With r2SCAN meta-GGA, we obtain for Ga26O3N21 (Pm) (wavelength: 555, thickness: 200) an a* value of -3, a b* of -6, a C* value in CIELAB colour space of 7, a total solar absorptance of a smooth, flat surface of 77 %, a light transmittance τv of a layer of thickness 200 nm under daylight illumination of 20 % and a spectral width of the hyperbolic region of 0.31 eV.
With r2SCAN meta-GGA, we obtain for VTa₃Sr₄O₁₂ (I4₁/a) a calculated band gap Eg of 0.20 eV.
With r²SCAN with the gap of HSE06, with independent particles, we obtain for ilmenite TiFeO₃ (R3̄) an optical constant k of the film at 193 nm of 0.91 and a real part of the film's complex refractive index at 193 nm of 2.31.
Calculations on Pt₂PdZn₂O₈ (C2/m) with r2SCAN meta-GGA yield an E_form of -0.82 eV per atom.
Calculations on ordered Hf₀.₂₅Zr₀.₇₅O₂ (P4̄3m) with r2SCAN meta-GGA yield a D_calc of 7.22 g/cc, an energy above the lowest-energy combination of other phases of 41 meV/atom and an atomization energy per atom of 7.56 eV per atom.
Calculations on Sn₂Ag₂Te₃ (R3̄m) with r2SCAN meta-GGA yield an electronic dielectric constant of 28.04.
With r2SCAN meta-GGA, we obtain for RuMgGdB₆ (Pbam) a shear modulus G of 182 GPa and an E-modulus of 421 GPa.
Calculations on a Zr₄Na₃Se₇(203̄) slab (C2/m) with r2SCAN meta-GGA yield a surface energy of 0.46 J m-2.
Calculations on AgRh2Ir3As4Te8 (P-3) with r²SCAN+rVV10 yield a D_calc of 9.51 g/cc, an energy above the lowest-energy combination of other phases of 107 meV/atom, an atomization energy per atom of 4.22 eV per atom and an electronic density of states at the Fermi level N(EF) of 0.11 per eV per atom.
Calculations on ordered Mg₀.₅Zn₀.₅O (P3m1) with r2SCAN meta-GGA yield an E_form of -2.25 eV per atom.
With HSE06 hybrid DFT, we obtain for AgGaSnSiP4 (I-4) a calculated lowest direct bandgap of 1.33 eV and a calculated band gap in the presence of spin-orbit coupling of 1.25 eV.
Calculations on Nd2Zr3O9 (P-1) with r2SCAN meta-GGA (remark: without LO-TO splitting) yield an ω_max(Γ) of 752 cm^-1.
With HSE06 hybrid DFT, we obtain for NbTaCaO₆ (Pna2₁) a calculated lowest direct bandgap of 4.86 eV and a calculated band gap in the presence of spin-orbit coupling of 4.83 eV.
With r2SCAN meta-GGA, we obtain for HeB₁₂ (R3̄m) a total magnetic moment per atom of 0.00 μB per atom.
Calculations on Sn₄Pt₄Hf₃Lu (P4̄3m) with r2SCAN meta-GGA yield a calculated band gap Eg of 0.00 eV.
With r2SCAN meta-GGA, we obtain for GaZnDy (P6₃mc) a line resistivity at 8 nm linewidth and 300 K (square cross-section, r2SCAN) of 47.8 μΩ cm.
With r²SCAN+rVV10, we obtain for the (201) surface of Rb6PdGe4Cl24 (C2/m) a surface energy of 0.14 J m-2.
Calculations on Ga₂GeTe₂ (R3m) (temperature: 300) with derived from AMSET without the carriers' screening of phonons (r²SCAN's bands fitted to HSE06's, with spin-orbit coupling), and from the phonons' Boltzmann equation (r²SCAN+rVV10) yield a ZT_max (n-type, T = 600 K, κph scaled from 300 K) of 0.3.
Calculations on LaHBr₂ (R3m) (temperature: 300) with Boltzmann equation in r²SCAN+rVV10 yield a BTE-calculated mean phonon thermal conductivity κph at 300 K using the r²SCAN functional of 6.50 W/m·K, a minimum principal component of κph(300 K) from the BTE at the r²SCAN level of 1.30 W/m·K, a ratio of the largest to the smallest principal lattice thermal conductivity at 300 K in r2SCAN with van der Waals interactions of 7, a mean relative phonon linewidth at 300 K (dispersion-corrected r2SCAN) of 1.0 % and a wave-like tunneling fraction of the lattice thermal conductivity at 300 K from the Boltzmann transport equation with r2SCAN of 1.00 %.
With perturbation theory (r²SCAN), we obtain for CaSb₂Te₄ (R3̄m) an ε∞ used in AMSET of 17.2.
With r2SCAN meta-GGA, we obtain for an Al₃Pt₇O₆(101̄0) slab (P3̄m1) a surface energy of 1.56 J m-2.
With r2SCAN meta-GGA, we obtain for RhCuAl2 (Fm-3m) an E_form of -0.67 eV per atom.
With r²SCAN+U, we obtain for Ni2Ge3O8 (C2/m) a minimum optical phonon frequency at q = 0 of 164 cm^-1.
With r²SCAN+rVV10, we obtain for ordered HgSe₀.₈S₀.₂ (R3m) a bulk modulus B of 55 GPa.
Calculations on SnS (Ama2) (temperature: 300) with r²SCAN+rVV10 yield a lattice thermal conductivity along the most conductive direction at 300 K (BTE, r2SCAN) of 2.18 W/m·K, an average lattice thermal conductivity κL at 300 K without isotope scattering (Boltzmann transport equation, r2SCAN) of 1.57 W/m·K, a four-phonon contribution to the total scattering rate of heat-carrying phonons at 300 K (BTE, r2SCAN) of 12.4 %, a r2SCAN BTE mean free path Λ50 at 50% thermal conductivity accumulation at 300 K of 6.8 nm, a κph,a (300 K, r2SCAN BTE) of 2.18 W/m·K and a κL along b at 300 K (r2SCAN, phonon BTE) of 0.84 W/m·K. Experiment gives SnS (Pnma) a thermal conductivity of 1.23 W/(m K) (polycrystal, 295 K, less the electrons' part, laser flash).
Calculations on a Co₂Fe₇(112̄0) slab (P3̄m1) with r2SCAN meta-GGA yield a surface energy of 2.60 J m-2.
Calculations on a Zn₄Sb₂Te₃(100) slab (P4̄m2) with r²SCAN+rVV10 yield a surface energy of 0.41 J m-2.
With r²SCAN+rVV10, we obtain for KRb₂Te₃ (Pbam) a calculated band gap Eg of 0.41 eV.
With r²SCAN+rVV10, we obtain for ordered WSe₁.₂₅S₀.₇₅ (R3m) an E_form of -0.72 eV per atom.
With r2SCAN meta-GGA, we obtain for Hg₃Th (P6₃/mmc) a cell volume per atom of 24.8 Å³/atom. When Hg3Th (P63/mmc) is measured, the volume is 23.94 Å³/atom (diffraction).
With r2SCAN meta-GGA, we obtain for NbPaO₅ (Pnma) a total magnetic moment per atom of 0.00 μB per atom.
With r²SCAN+rVV10, we obtain for Ag₂LiRb₃Si₃Te₉ (P2₁3) an E_form of -0.46 eV per atom.